inverse perovskite strontium lithium hydride (No. 221) was studied in DD-r2SCANH with spin-orbit coupling, where its minimum direct energy gap less the fundamental gap with the dielectric-dependent hybrid DD-r²SCANH equals 1.16 eV. Within DFT-PBEsol, Al1 Zn4 (No. 164) is found to have an atomic volume of 14.5 A^3/atom. Within DFT-r2SCAN, Ca1 Rh1 Si1 (No. 14) is found to have a volumetric mass density of 4.95 g/cc, a decomposition energy (negative if stable) of 50 meV atom⁻¹, a cohesion energy of 4.92 eV per atom and a Fermi-level density of states of 0.31 per eV per atom. Si: silicon with 1 C, 2 O and 1 H added, and 1 Si removed, structure e5a2b8 was studied in PBEsol, where its energy relative to the starting structure equals 0.35 eV. Within DFT-r2SCAN, delafossite copper aluminum oxide (No. 166) is found to have an ion-clamped dielectric constant (r²SCAN) of 5.23. In the lab, CuAlO2 (R-3m) shows an electronic permittivity of 5.1 (single crystal, in the basal plane, fit to refractive-index dispersion from interference fringes). Al3 Co1 O6(112̄3) (No. 148) (ISPIN = 1) was studied in DFT-r2SCAN, where its E_surf equals 2.31 J/m2. Ga1 Li1 Mg2 (No. 225) (ion: H, by: interstitial, directions: 3) was studied in a learned potential (on structures that it relaxed and DFT didn't), where its energy barrier for interstitial hydrogen migration in three dimensions from a machine-learned interatomic potential equals 0.36 eV. Within DFT-r2SCAN, Dy2 Ni1 Si2 (No. 71) is found to have a rigidity modulus of 63 GPa and a Young's modulus of 156 GPa. Within r2SCAN+rVV10, lanthanum dihydride (No. 186) is found to have a computed energy gap of 0.00 eV. In experiments on LaH2 (Fm-3m), the band gap is 0 eV (metallic, no gap). InAs: the InAs(110) surface with 1 O and 2 S added, structure b8ff30 was studied in PBEsol, where its energy relative to the starting structure equals -2.10 eV. In1 La2 Pt2(201) (No. 127) was studied in DFT-r2SCAN, where its E_surf equals 0.91 J/m2. Within DFT-r2SCAN, K2MoO4 (Pnma) is found to have a volumetric mass density of 3.01 g/cc and a cohesion energy of 4.94 eV per atom. Measurements on K2MoO4 (monoclinic, C2/m) find a density of 3.105 g/cm³ (X-ray powder diffraction). Within r2SCAN+rVV10, lanthanum oxyiodide (No. 129) is found to have an enthalpy of formation of -3.10 eV per atom.